According to PBEsol, orthorhombic tridymite (SiO2) (C2221) (-1% uniaxial strain along [100]) has an average electron effective mass of 0.55 m_e. When SiO2 (amorphous) is measured, the electron mass is 0.5 m_e (film, tunnelling effective mass, thermally grown thin oxide, Fowler-Nordheim tunnelling).

At the MACE-MPA-0 (machine-learned potential) level, CdVN2 (R-3m) (remark: without LO-TO splitting) shows a maximum zone-center phonon frequency (no LO-TO splitting) of 482 cm⁻¹.

At the LAK level, strontium zirconium oxide (SrZrO3) (P4mm) shows an average volume per atom of 14.6 Å³ per atom. Experimentally, SrZrO3 (Pnma) has a volume of 13.79 Å³/atom (diffraction).

According to PBE, IrPtGeSi (Pm) ((001)-plane biaxial strain: -1.5%) has a longest Si bond length in the first coordination shell of 2.884 Å and an out-of-plane strain normal to (001) of 1.538 %.

At the PBE level, VTaO4 (P21) shows a mean distance between the vanadium site and the 7 closest atoms of 2.094 Å.

According to r2SCAN, AuSn8Sb (C222) has an E_f of 0.13 eV per atom.

According to LAK, CoPt (Pm-3m) has a net magnetic moment μ of 1.26 μB/atom. When CoPt (P4/mmm) is measured, the saturation moment per atom is 1.2 μB (magnetization).

According to rev-vdW-DF2, WMoS4 (P-6m2) (+1.5% strain applied along the [0001] axis) has a strain energy per atom of 0.374 meV/atom and a uniaxial stress (tension positive) of 0.673 GPa.

At the SevenNet-0+D3(BJ) (machine-learned potential) level, indium(III) phosphide (InP) (-1% strain applied along the [110] axis) shows a frequency of the lowest Γ-point optical mode (negative values denote imaginary frequencies) of 278.4 cm⁻¹.

According to PBE, delta1-molybdenum mononitride has a Θ_D (elastic) of 667.9 K.

At the PBEsol level, fcc cobalt metal shows a bulk modulus B_0 of 247 GPa. Experiment gives it a bulk modulus of 187 GPa (fcc).

At the PBEsol level, WSnS2Te2 (Imm2) shows an average volume per atom of 27.6 Å³ per atom.

According to PBE, La2PdNiAl6 (P4mm) has a maximum site-projected spin moment of 0.000 Bohr magnetons.

At the PET-MAD-S 1.6+D3(BJ) (machine-learned potential) level, Zn4HgTe5 (Imm2) shows an E_f of -0.49 eV per atom.

According to LDA, bismuth oxyselenide (Bi2O2Se) (I4/mmm) (+1.5% shear deformation between [100] and [001]) has a strain energy per atom of 0.239 meV/atom and a τ of 0.285 GPa.

According to MACE-MPA-0+D3(BJ) (machine-learned potential), MgCd2Zn3O6 (Cm) (+1.2% biaxial strain in the (100) plane) has an average volume per atom of 13.5 Å³ per atom.

At the GFN1-xTB (tight binding) level, Mo3NbS8 (Pmm2) shows a theoretical E_gap of 0.00 eV.

At the EAM (force field) level, FePdCo2 (P4/mmm) shows a bulk modulus B_0 of 166 GPa.

According to r2SCAN+rVV10, CoNi7SiGe7 (Cm) ((100)-plane biaxial strain: +2.25%) (remark: doubtful: the average over energy may be far from the value at the Fermi level itself, and can even change the other way) has a DOS near E_F (about ±0.4 eV) of 0.329 states/eV per atom.

At the rVV10 level, GeCr2SiTe6 (R3) shows a net magnetic moment μ of 0.60 μB/atom.

At the GW (G₀W₀@PBE) level, In3GaP4 (Pmm2) (+3% biaxial strain in the (001) plane) shows a theoretical E_gap of 1.04 eV. Measurements on In0.75Ga0.25P (P63mc) find a band gap of 1.6 eV (nanostructure, 10 K, photoluminescence assigned to band-to-band emission).

At the r2SCAN level, aluminium tantalate (AlTaO4) (P-4m2) (remark: doubtful) shows an average electron effective mass of 0.86 m_e.

According to PBE, an ultrathin sheet of CrMoO6 (remark: doubtful) has a CBM depth below vacuum of 6.77 eV.

At the PBEsol level, NiSiN2 (P3m1) (+3% shear deformation between [11-20] and [0001]) shows a N(E_F) of 0.605 states/eV per atom, an average Fermi velocity of 2.541 10⁵ m/s, a strain energy per atom of 1.697 meV/atom and a τ of 1.841 GPa.

At the r2SCAN+rVV10 level, TiMoCo (Ima2) ((100) in-plane biaxial strain of +2.4%, no out-of-plane cell relaxation) shows a DOS near E_F (about ±0.2 eV) of 1.056 states/eV per atom, a strain energy per atom of 23.99 meV/atom and a mean in-plane stress σ_∥ (positive = tensile) of 10.96 GPa.

At the LDA level, an ultrathin sheet of Ge4P2BrCl (uniaxial strain of +1.5% in the sheet plane, transverse to the shortest primitive vector) (remark: doubtful) shows a CBM depth below vacuum of 4.46 eV.

At the PBE level, rutile titania shows a theoretical smallest direct gap of 1.855 eV. In experiments on it, the smallest direct gap is 3.2 eV (rutile).

According to PET-OMAD-S (machine-learned potential), Cu2STe (P3m1) has a C44 of 11.68 GPa, a Poisson's ratio from the Hill-averaged bulk and shear moduli of 0.433, a longitudinal sound velocity v_l (polycrystalline) of 3.874 km/s, an isotropic aggregate V_S of 1.332 km/s and a Θ_D (elastic) of 165.6 K.

According to PBEsol, Zr2Nb3N5 (I4/mmm) has a unit-cell parameter a of 3.148 Å, a c-axis length of 22.23 Å, a mass per unit volume of 8.009 g cm⁻³ and a mean NN distance of 2.187 Å.

At the PET-MAD-S 1.6 (machine-learned potential) level, Al3Ga2P4As (R3m) shows an E_f of -0.63 eV per atom.

According to PET-OMat-S (machine-learned potential), W4CoNi (R-3m) (pressure: 3 GPa) has an average volume per atom of 15.7 Å³ per atom.

According to PBE, CdInNH2 (P-6m2) has a DOS near E_F (about ±0.2 eV) of 0.326 states/eV per atom.